r2SCAN+D3(BJ)-ATM predicts that rhombohedral GaLaO3 has a volume of 11.7 Å³ per atom. As measured, GaLaO3 (R-3c) has a volume of 11.91 Å³/atom (diffraction).
rVV10 predicts that a (110) slab of In2TaTi3 [#123] (9.3 Å film) has a density of states within about 0.2 eV of the Fermi level of 1.433 states/eV per atom.
r2SCAN+SOC predicts that a (001) slab of Ag2Pd5 [#15] (3.6 Å film) has a density of states within about 0.2 eV of the Fermi level of 1.400 states/eV per atom.
DFT-r2SCAN gives a (11-20) slab of Ni2PdCo [#160] (3.8 Å film) a work function of 4.43 eV.